Simulation summary

MgCd₂Cl₆ (P-31m) by PET-OMAD-S+D3(BJ) (machine-learned potential) => average volume per atom 23 Å³ per atom
Na₃LiCu₄O₄ (Imm2) by MACE-MPA-0 (machine-learned potential) => average volume per atom 15 Å³ per atom
RuSe2 (Pa-3) by DFT-LDA => average volume per atom 17 Å³ per atom [expt.: volume = 17.42 Å³/atom (diffraction)]
WIrO4 (P-421m) by DFT (PBE) => average volume per atom 11 Å³ per atom
LaYTa2O8 (P1) by DFT (PBE) => average volume per atom 13 Å³ per atom
AuAgI₂ (R3m) by DFT (PBEsol) => average volume per atom 33 Å³ per atom
Zn4TeSe3 (P-43m) by PET-MAD-S 1.6 (machine-learned potential) => average volume per atom 24 Å³ per atom
EuCd₂As₂ (P-3m1) by MACE-MPA-0 (machine-learned potential) => average volume per atom 26 Å³ per atom
Ge₃Si₃N₈ (Pm) by PET-OMat-S (machine-learned potential) => average volume per atom 12 Å³ per atom
Rb2Sn2O3 (R-3m) by DFT (PBE) => average volume per atom 25 Å³ per atom [expt.: volume = 23.07 Å³/atom (diffraction)]
W₃Mo₂Si₁₀ (Fmmm) by DFT (PBE) => average volume per atom 14 Å³ per atom
Hf₂SnS₂Se₄ (Cm) by r²SCAN+D3(BJ) => average volume per atom 25 Å³ per atom
ZrTiS₆ (Pm) by PBE+D3(BJ) => average volume per atom 19 Å³ per atom
HfGeSn₂O₈ (I-4m2) by DFT (PBEsol) => average volume per atom 12 Å³ per atom
InAl2AsSb2 (Cm) by PET-OMat-S+D3(BJ) (machine-learned potential) => average volume per atom 29 Å³ per atom
SnSiS₄ (I-4) by DFT (PBE) => average volume per atom 27 Å³ per atom
Na2ZnHgAs2 (P-4m2) by r2SCAN meta-GGA => average volume per atom 22 Å³ per atom
Na₂GeO₃ (sodium germanate) (Cmc2₁) by DFT (PBEsol) => average volume per atom 14 Å³ per atom [expt.: volume = 13.78 Å³/atom (diffraction)]
LaBiScAlO₆ (I-4) by DFT (PBEsol) => average volume per atom 12 Å³ per atom
Zn6Te5Se (P-4m2) by Stillinger-Weber (force field) => average volume per atom 27 Å³ per atom
Nb₂ZrTiO₈ (Pm) by DFT (PBEsol) => average volume per atom 11 Å³ per atom
Ge4Bi3SbTe10 (Pm) by DFT (PBEsol) (remark: doubtful: the k-mesh, or the interpolation on it, may be too coarse) => average volume per atom 31 Å³ per atom
NiAsP (Pca21) by PET-OMat-S (machine-learned potential) => average volume per atom 15 Å³ per atom
Sr₄MgZnB₄O₁₂ (C2/m) by DFT (PBE) => average volume per atom 12 Å³ per atom